{"formula": "Cu3Ir2", "sg": "#12", "xc": "DFT-HSE06", "calculated band-gap energy [eV]": 0.00}
{"formula": "ZnB2GeO6", "sg": "#148", "xc": "DFT-r2SCAN", "remark": "without LO-TO splitting", "highest Γ-point phonon frequency [cm-1]": 1248}
{"formula": "HfTiSe2Te2", "sg": "P2/m", "xc": "r²SCAN+rVV10", "DOS within ~0.2 eV of EF [states/eV per atom]": 0.220}
{"formula": "B2 RuTi", "sg": "#221", "case": "-1.5% uniaxial strain parallel to [111]", "xc": "DFT-r2SCAN", "cell parameter a [Å]": 3.061, "ρ_calc [g/cm³]": 8.622, "mean nearest-neighbour (NN) spacing [Å]": 2.616, "min. Ti–1NN distance [Å]": 2.616, "longest Ti–X distance (X = first-shell neighbor) [Å]": 2.663, "average transverse strain [%]": 0.495, "experimental value": "unstrained RuTi (Pm-3m): a = 3.07 Å (diffraction)"}
{"formula": "TiHf3O8", "sg": "#71", "xc": "DFT-HSE06", "calculated band-gap energy [eV]": 4.22}
{"formula": "GaCsSe2", "sg": "#15", "xc": "DFT-r2SCAN", "cell parameter a [Å]": 7.758, "lattice constant b [Å]": 12.70, "c [Å]": 6.196, "ρ_calc [g/cm³]": 4.278, "mean nearest-neighbour (NN) spacing [Å]": 2.768, "lattice parameter β (conventional cell) [deg]": 113.5, "experimental value": "a = 7.65 Å (293 K, powder X-ray diffraction, on the paper's own axes)"}
{"formula": "Ga2FeS4", "sg": "#111", "xc": "DFT-r2SCAN", "remark": "not the ground state", "heat of formation [eV atom⁻¹]": -0.77}
{"formula": "ZnAu", "sg": "#221", "case": "lattice parameters set to AuCu values", "xc": "DFT-r2SCAN", "calculated band-gap energy [eV]": 0.00, "experimental value": "unstrained ZnAu (CsCl type, Pm-3m): band gap 0 eV (a metal, no gap)"}